How well do first-principles methods describe Ba2MnSi2O7Cl (P4bm)?

Volume: expt.: 14.99 Å³/atom (300 K, diffraction) | calculated: HSE06 15.12 Å³/atom; r2SCAN+U 15.15 Å³/atom